Calculated properties

Calculations on CrFe (Pm-3m) (1 + 1 superlattice) with PBEsol yield an average volume per atom of 10.8 Å3/atom. Calculations on SnVSe<sub>4</sub> (P2/m) with PBE+D3(BJ) yield an average volume per atom of 22.4 Å3/atom. Calculations on Ti<sub>2</sub>Ta<sub>2</sub>Si<sub>3</sub>Ge (Pmmm) (periodic 1/1 multilayer) with PBE yield an average volume per atom of 15.6 Å3/atom. Calculations on Cs2WBr3Cl3 (R-3m) (2 + 2 superlattice) with r2SCAN yield an average volume per atom of 32.7 Å3/atom. With PBEsol, we obtain for Ni<sub>2</sub>PtFe (Pmm2) an average volume per atom of 11.9 Å3/atom. Calculations on CdLaLiSbAs (Pmmm) (periodic 1/1 multilayer) with r2SCAN yield an average volume per atom of 24.1 Å3/atom. With PBE, we obtain for CuPt-ordered GaInP<sub>2</sub> an average volume per atom of 23.6 Å3/atom. Calculations on NiCo<sub>2</sub>Fe (P3m1) with SevenNet-0 (machine-learned potential) yield an average volume per atom of 10.3 Å3/atom. Calculations on LiScS2 (P-6m2) with PET-MAD-S 1.6 (machine-learned potential) yield an average volume per atom of 20.9 Å3/atom. With PBE+D3(BJ), we obtain for TiHfSe<sub>2</sub>TeS (P3m1) (periodic 1/1 multilayer) an average volume per atom of 23.1 Å3/atom. With MACE-MPA-0 (machine-learned potential), we obtain for Ni<sub>2</sub>BaAsP (Cmme) (periodic 2/2 multilayer) an average volume per atom of 19.4 Å3/atom. Calculations on Mg3O2S (P-3m1) with SevenNet-l3i5 (machine-learned potential) yield an average volume per atom of 12.5 Å3/atom. Calculations on beta-dimagnesium silicide with MS2 yield an average volume per atom of 21.0 Å3/atom. As measured, it has a volume of 21.34 Å³/atom (diffraction). Calculations on Al<sub>4</sub>V<sub>2</sub>ScHfSb<sub>4</sub> (C222) (periodic 2/2 multilayer) with MACE-MPA-0 (machine-learned potential) yield an average volume per atom of 19.4 Å3/atom. With PET-OMAD-S (machine-learned potential), we obtain for MoTiSiGe (P3m1) (periodic 3/3 multilayer) an average volume per atom of 15.2 Å3/atom. With PBEsol, we obtain for ReWNb (Cmmm) (periodic 1/1 multilayer) an average volume per atom of 15.8 Å3/atom. With r2SCAN, we obtain for CdHgS2 (Pca21) (2 + 2 superlattice) an average volume per atom of 25.8 Å3/atom. With PET-OMat-S (machine-learned potential), we obtain for ZrHf<sub>2</sub>CBN (Pc) (periodic 2/2 multilayer) an average volume per atom of 12.9 Å3/atom. With LDA, we obtain for NbWSeSTe2 (P3m1) (1/1 superlattice) an average volume per atom of 21.9 Å3/atom. With RPBE, we obtain for In<sub>3</sub>Mg<sub>3</sub>Si<sub>2</sub> (Pm) an average volume per atom of 24.0 Å3/atom. With PBE, we obtain for GaAlSiO (P3m1) an average volume per atom of 18.6 Å3/atom. Calculations on Pb<sub>2</sub>Sn<sub>2</sub>S<sub>2</sub>SeTe (Pm) (periodic 2/2 multilayer) with PET-OMat-S (machine-learned potential) yield an average volume per atom of 30.5 Å3/atom. Calculations on In<sub>2</sub>NAs (P3m1) with MACE-MPA-0 (machine-learned potential) yield an average volume per atom of 21.9 Å3/atom. Calculations on BeBrCl (Ima2) (periodic 1/1 multilayer) with LDA yield an average volume per atom of 22.3 Å3/atom.